| Crystal | Symmetry | Case | Functional | Volume [Å³/atom] | experimental value |
|---|---|---|---|---|---|
| HgTe | P3_221 | - | PBE | 33.8 | HgTe (F-43m): volume = 33.85 Å³/atom (diffraction) |
| ordered Sc0.25Al0.75N | Pm-3m | under 4 GPa pressure | PW91 | 9.2 | - |
| HfSc3N4 | Pm-3m | +1.5% uniaxial strain along [001] | RPBE | 11.8 | - |
| Al2C4Ti3W3 | P-3m1 | - | PET-OMat-S (machine-learned potential) | 12.5 | - |
| ordered Na0.5Li0.5H | P4/mmm | - | PBEsol | 11.1 | - |
| O2Se | P4_32_12 | - | PET-OMAD-S (machine-learned potential) | 14.2 | O2Se (P42/mbc): volume = 14.58 Å³/atom (139 K, diffraction) |
| ZrTi2N3 | I4/mmm | +2% biaxial strain in the (001) plane | PBEsol | 10.6 | - |
| Cr2HfPd9 | I4/mmm | - | PBE | 15.4 | - |
| fcc Ru | - | - | PBE | 13.9 | Ru (P63/mmc): volume = 13.57 Å³/atom (diffraction) |
| Mn2Na6O7 | Pc | - | PBE+U | 14.5 | - |
| BC5Hf3Ta3 | Cm | under biaxial strain of +1.6% in the (001) plane | PBEsol | 12.0 | - |
| alpha-Ge3N4 | - | - | SevenNet-l3i5 (machine-learned potential) | 12.8 | - |
| orthorhombic perovskite LaO3Sc | - | - | PET-MAD-S 1.6 (machine-learned potential) | 13.3 | volume = 13.31 Å³/atom (diffraction) |
| Bi2K3 | C2/c | - | PBE | 42.7 | - |
| HfO6Pb2Ti | P4mm | under biaxial strain of +1.5% in the (100) plane | MACE-MPA-0 (machine-learned potential) | 14.3 | - |
| wurtzite CdSe | P6_3mc | under biaxial strain of -1.6% in the (11-20) plane | PBE | 29.3 | unstrained CdSe (P63mc): volume = 28.05 Å³/atom (diffraction) |